Computed values

r2SCAN+rVV10 gives Si2C2H (P3m1) a density ρ of 2.65 g/cm^3, a formation energy with respect to competing phases of 30 meV/atom and a cohesive energy of 5.74 eV/atom.
HSE06 hybrid DFT gives MgScZrN3 (C2/m) a theoretical direct band gap of 2.24 eV and a theoretical band gap including spin-orbit coupling of 1.56 eV.
r2SCAN meta-GGA gives CeZnZr3N6 (Cmc2_1) a density ρ of 6.66 g/cm^3, a formation energy with respect to competing phases of 19 meV/atom and a cohesive energy of 6.17 eV/atom.
r2SCAN meta-GGA predicts that the (21-30) Hf2TaW3 surface (P6_3/mmc) has a surface energy of 3.1 J/m².
r2SCAN meta-GGA predicts that Al6CON4 (P2_1) has a shear modulus of elasticity of 117 GPa and a Young's modulus E of 293 GPa.
r2SCAN meta-GGA gives ZrTi2N3 (Fddd) a shear modulus of elasticity of 172 GPa and a Young's modulus E of 425 GPa.
r2SCAN meta-GGA gives Ba3Y2Ge3O12 (Ia-3d) a magnetization M of 0.0 μB per atom.
r2SCAN meta-GGA predicts that IrSiP (Pmn21) has a mean atomic volume of 15 A^3/atom.
r2SCAN meta-GGA gives Co3Al4 (R-3m) (remark: the magnetic order is undecided) a maximum atomic magnetic moment μ_max of 0.42 Bohr magnetons, a magnetisation μ0M of 0.14 T, an abs((N_↑ − N_↓)/(N_↑ + N_↓)) at EF of 51 % and an energy gain of the FM state over the most stable alternative spin configuration of -1 meV per magnetic atom.
r2SCAN meta-GGA predicts that Ba6Sr4V6O25 (P3) has a mean atomic volume of 17 A^3/atom.
r2SCAN meta-GGA predicts that the (201) Pt2Zn surface (Pmma) has a WF of 5.1 eV.
r2SCAN meta-GGA predicts that the (100) Nb2WB2 surface (P4/mbm) has a WF of 4.1 eV.
the study of doping limits (r2SCAN, against HSE06's band edges) gives KAlTe2 (I4/mcm) an n-type Fermi-level limit below EC of 0.65 eV.
HSE06 hybrid DFT gives magnesium scandium selenide (Cmcm) a theoretical E_gap of 1.3 eV. As measured, MgSc2Se4 (Fd-3m) has an optical gap of 2.3 eV (a weak edge, below a stronger one near 2.8 eV, at 295 K, from a Tauc plot of absorption, on a powder).
r2SCAN meta-GGA predicts that LuCoP (Pnma) has a shear modulus of elasticity of 91 GPa and a Young's modulus E of 226 GPa.
r2SCAN meta-GGA predicts that NaPd3Si2 (Imma) has a mean atomic volume of 16 A^3/atom.
HSE06 hybrid DFT predicts that SrCaTi2O6 (R3) has a mean atomic volume of 12 A^3/atom.
r2SCAN+rVV10, against HSE06's band edges gives a zirconium atom occupying an aluminum lattice site (Zr_Al) in delafossite silver aluminium oxide (R-3m) a depth of the Zr donor level below the CBM of 0.13 eV, an acceptor level above the VBM of 2.70 eV and an energy separation between the deepest defect level and the nearest band edge of 0.13 eV.
r2SCAN meta-GGA gives the (001) surface of K7Cu6Au22 (C2/m) a surface energy of 0.2 J/m².
r2SCAN+rVV10 predicts that 1T-vanadium(IV) selenide has a shear modulus of elasticity of 8 GPa and a Young's modulus E of 23 GPa.
r2SCAN+rVV10 gives EuHg7GaP15 (Cm) a density ρ of 6.75 g/cm^3, a formation energy with respect to competing phases of 141 meV/atom, a cohesive energy of 2.71 eV/atom and a N(EF) of 0.14 per eV per atom.
r2SCAN meta-GGA predicts that the (100) surface of Fe2TiAl (Fm-3m) has a surface energy of 2.0 J/m².
r2SCAN meta-GGA gives Tl2CdSiS4 (I-42m) a formation energy of -0.7 eV/atom.
RPBE predicts that the (110) CuAu-I-type MnPd surface has a DFT-RPBE adsorption energy E_ads of O of -0.15 eV, an E_ads of CO (RPBE) of -0.69 eV and an energy of adsorption of O minus that of CO using the Hammer–Hansen–Nørskov revised PBE (RPBE) functional of 0.54 eV.